Simulation summary

At the r²SCAN level, Mg4Rh3Au (I4/mmm) shows an atomic volume of 15.2 Å³/atom.
According to r²SCAN, orthorhombic strontium calcium aluminum oxide (SrCaAl4O8) (Imm2, No. 44) has a calculated VBM–CBM gap of 5.04 eV.
According to r2SCAN+rVV10, Pb3SnTe4 (P4/mmm) (remark: without spin-orbit coupling) has a calculated VBM–CBM gap of 0.51 eV.
At the r2SCAN+U level, tetragonal calcium vanadium oxide (CaV3O6) (P42/nmc, No. 137) shows a net magnetic moment μ of 0.50 μB/atom.
According to r²SCAN, monoclinic iron titanium oxide (Fe4Ti2O9) (Cc, No. 9) has an atomic volume of 10.2 Å³/atom.
At the r²SCAN level, VMnGa5 (P4/mbm) shows an atomic volume of 15.5 Å³/atom.
At the PBEsol, harmonic level, SrCaPt8B2 (P6/mmm) shows a lowest Γ-point optical phonon frequency (PBEsol, negative if imaginary) of 18 1/cm, a highest zone-centre vibrational frequency in PBEsol neglecting LO–TO splitting of 614 1/cm, a lowest phonon frequency at cell-doubling q-points (PBEsol, negative if imaginary) of -32 1/cm, a GGA-PBEsol frequency of the leading phonon instability (negative, 0 if absent) of -32 1/cm and a maximum phonon frequency (PBEsol) of 614 1/cm.
According to GGA-PBEsol, TiCr2Ni9 (P4/mmm) has a highest magnetic moment on any atom of 1.99 μ_B, a saturation magnetic polarisation Js of 0.39 T, a modulus of the electron spin polarization P(EF) of 90 % and an E(lowest non-FM order) − E(FM) of 9 meV per magnetic atom.
At the r²SCAN level, cubic NaBa4B3N6 (Im-3m, No. 229) shows an atomic volume of 17.7 Å³/atom. Measurements on it find a volume of 17.72 Å³/atom (diffraction).
According to r²SCAN, tetragonal barium gallium oxide (Ba3GaO5) (I4/mcm, No. 140) has a net magnetic moment μ of 0.11 μB/atom.
At the r2SCAN+U level, rhombohedral strontium iron rhodium oxide (Sr6FeRh3O12) (R32, No. 155) shows a shear modulus of 66 GPa and an E of 169 GPa.
According to r²SCAN, Ga-1212 (Sr2YCu2GaO7) has an atomic volume of 12.9 Å³/atom. Measurements on Sr2YCu2GaO7 (Ima2) find a volume of 12.97 Å³/atom (diffraction).
At the r²SCAN level, tetragonal CeCu4Al2 intermetallic (I4/mmm, No. 139) shows a net magnetic moment μ of 0.00 μB/atom.
At the r2SCAN+rVV10 level, orthorhombic CsH2AsO4 shows an atomic volume of 15.5 Å³/atom. Experimentally, it has a volume of 15.72 Å³/atom (diffraction).
At the r2SCAN+U level, Cs2V3O8 (P4bm) shows a bulk modulus B0 of 43 GPa.
According to r²SCAN, rhombohedral scandium oxide (Sc2O3) (R-3c, No. 167) has a shear modulus of 89 GPa and an E of 231 GPa. When Sc2O3 (Ia-3) is measured, the shear modulus is 90.5 GPa (on a polycrystal) and the Young's modulus is 241.24 GPa (ceramic, transparent, low porosity).